rhombohedral ordered Mg0.2Cd0.4Zn0.4S (space group #160), at 4 GPa | PBE | average electron effective mass: 0.18 m0
BiSbSe3, 2D sheet, strained +4% along both in-plane axes | PBEsol | E_vac − E_VBM: 5.84 eV
TaCr5N6 (space group Cm) | PBE | crystallographic density Dx: 8.404 g/cm^3 | mean nearest-neighbour (NN) spacing: 2.012 Å | unit-cell parameter a: 7.080 Å | lattice constant b: 2.744 Å | unit cell dimension c: 10.94 Å | β (conventional cell): 102.5 degrees
monoclinic cesium dihydrogen arsenate (space group #11) | PBE | unit-cell parameter a: 5.191 Å | lattice constant b: 6.641 Å | unit cell dimension c: 8.175 Å | crystallographic density Dx: 3.381 g/cm^3 | mean nearest-neighbour (NN) spacing: 1.514 Å | β (conventional cell): 107.4 degrees; vs experiment: CsH2AsO4 (I-42d): density = 3.53 g/cm³ (single crystal)
orthorhombic CrVO4 (space group Cmcm) | PBE (remark: not the ground state; doubtful) | harmonic average of the effective mass of holes over crystal directions: 1.928 m0
antifluorite rubidium telluride | r2SCAN | computed lowest direct bandgap: 2.483 eV
ZrSSe, 2D sheet, lattice fixed to that of MoSSe | r2SCAN | computed bandgap energy: 0.00 eV
La2CuMg (space group P4/mmm) | PBE | near-Fermi-level density of states (DOS, window half-width ≈ 0.2 eV): 1.161 states/eV per atom | mean magnitude of the group velocity on the Fermi surface: 2.897 10⁵ m/s
orthorhombic LuGaYN3 (space group #44) | PBE | average electron effective mass: 0.35 m0
tetragonal YAl3Te4 (space group #97), lattice fixed to that of YIn3Te4 | r²SCAN+rVV10 | near-Fermi-level density of states (DOS, window half-width ≈ 0.2 eV): 0.680 states/eV per atom
tetragonal Sr2Zn3As2O2 (space group #139) | HSE06 | computed lowest direct bandgap: 1.571 eV
orthorhombic TiCuAl2 (space group #44), uniaxial strain ε = +4.5% along [010] | SevenNet-0 (machine-learned potential) | mean atomic volume: 15.1 Å3/atom
Zn2SeTe (space group R3m), -2% biaxial strain in the (0001) plane | PBE (remark: without LO-TO splitting) | maximum zone-center phonon frequency (no LO-TO splitting): 204 cm-1
cubic ordered Mg0.5Cd0.5Ti2O4 (space group #216) | PBE | magnetization M: 0.21 Bohr magnetons per atom
orthorhombic ordered Sc0.8Al0.2N (space group #71), +1.5% isotropic strain within the (001) plane | r2SCAN | unit-cell parameter a: 3.161 Å | lattice constant b: 4.526 Å | unit cell dimension c: 15.47 Å | crystallographic density Dx: 4.153 g/cm^3 | mean nearest-neighbour (NN) spacing: 2.187 Å | minimum first-shell distance around Al: 2.131 Å
rhombohedral InBSb2 (space group #160) | PBEsol | near-Fermi-level density of states (DOS, window half-width ≈ 0.2 eV): 0.223 states/eV per atom | mean magnitude of the group velocity on the Fermi surface: 4.509 10⁵ m/s
Li2TiMoO6 (space group R3) | PBE | formation energy from the elements: -2.40 eV per atom
rhombohedral InAlO3 (space group #161), lattice fixed to that of GaAlO3 | PBE | wavenumber of the lowest-lying optical phonon at the Brillouin zone centre (negative if imaginary): 152.4 cm-1
rhombohedral Ru4Mn3 (space group #146), at 10 GPa | PBE | magnetization M: 0.52 Bohr magnetons per atom
Bi3ScSe3Te3, 2D sheet | WC (remark: doubtful) | EA: 5.11 eV
monoclinic ordered Cd0.75Hg0.25Se (space group #8) | rev-vdW-DF2 | mean atomic volume: 29.4 Å3/atom
CeSb (space group Fm-3m), +2% biaxial strain in the (001) plane, other dimensions held | PBEsol (remark: doubtful) | near-Fermi-level density of states (DOS, window half-width ≈ 0.2 eV): 3.422 states/eV per atom | spin polarization near the Fermi level: 89.11 %
zinc-blende GaSb (space group F-43m) | LDA | bulk modulus B0: 57 GPa; vs experiment: bulk modulus = 56.5 GPa
tetragonal GaN5O14 (space group #82), at 4.5 GPa | r²SCAN+D3(BJ) | volume change: -15.80 %
orthorhombic BaI2 (space group Pnma) | PBE+D3(BJ) | mean atomic volume: 41.1 Å3/atom; vs experiment: volume = 42.18 Å³/atom (diffraction)
HfTaC2 (space group P4/mmm) | PBE (remark: without LO-TO splitting) | maximum zone-center phonon frequency (no LO-TO splitting): 621 cm-1
cubic LiAg2Cd (space group #225), lattice fixed to that of ScAg2Cd | PBEsol | near-Fermi-level density of states (DOS, window half-width ≈ 0.2 eV): 0.324 states/eV per atom | mean magnitude of the group velocity on the Fermi surface: 11.21 10⁵ m/s
monoclinic ordered Ba0.5Sr0.5TiO3 (space group #6), +0.8% isotropic strain within the (100) plane | rVV10 | computed lowest direct bandgap: 2.273 eV; vs experiment: Ba0.5Sr0.5TiO3 (alloy, Pm-3m): smallest direct gap = 3.96 eV (film, optical transmittance)
WMoSe2Te2 (space group P21/m), +2.25% uniaxial strain along [100], other dimensions held | PBE+D3(BJ) | computed bandgap energy: 0.00 eV
trigonal AuInSe2 (space group #156) | SCAN (remark: doubtful: it includes the strain energy of another functional's geometry) | formation energy from the elements: -0.29 eV per atom
hexagonal KPb2PCl2 (space group #187) | r2SCAN | mean atomic volume: 29.0 Å3/atom
tetragonal YCd4SbO4 (space group #123) | PBE | unit-cell parameter a: 4.746 Å | unit cell dimension c: 8.196 Å | crystallographic density Dx: 6.515 g/cm^3 | mean nearest-neighbour (NN) spacing: 2.341 Å | minimum first-shell distance around Sb: 2.982 Å | maximum distance from Sb to its first-shell neighbors: 2.982 Å